Calculated properties

Compound  Space group  Case  Method  Result  measured
alpha-stannous oxide  -  P4/nmm symmetry prior to optimization  r²SCAN+D3(BJ)-ATM  bulk modulus 43 GPa  bulk modulus = 35 GPa
ordered Mg$_{0.2}$Cd$_{0.8}$O  Cm  -  HSE03  computed band gap 1.29 eV  -
Al$_3$Ga$_3$As$_5$Sb  Cm  +2% (001) biaxial strain  PBE+D3(BJ)  mean electron effective mass 0.05 m_e  -
LiFe6Ga4  R-3m  -  DFT-PBEsol  lattice constant a 4.990 Å; lattice constant c 19.39 Å; density 7.398 g/cm³; mean distance to the nearest neighbour 2.428 Å; shortest distance from Fe to its first shell of neighbours 2.414 Å; longest distance from Fe to its first shell of neighbours 2.695 Å  -
antifluorite dilithium selenide  -  +0.5% (110) biaxial strain  DFT-PBEsol  volume 17.7 Å³/atom  unstrained Li2Se (Fm-3m): volume = 18.05 Å³/atom (diffraction)
ordered In$_{0.5}$Al$_{0.5}$P  P$\bar{4}$m2  -  MS2  computed smallest direct gap 2.184 eV  In0.5Al0.5P (alloy, F-43m): smallest direct gap = 2.61 eV (film, 6e+17 carriers per cm³, p-type cladding layer in laser structure, photoreflectance)
ordered W$_{0.5}$Mo$_{0.5}$PI  Pmc2$_1$  -4.5% (010) biaxial strain  rev-vdW-DF2  density of states within about 0.4 eV of the Fermi level 0.543 states/eV per atom; energy relative to the unstrained cell 47.64 meV/atom; mean in-plane stress, positive in tension -8.159 GPa  -
Na3LiZn2S4  Imm2  -  DFT-PBEsol  computed smallest direct gap 1.587 eV  -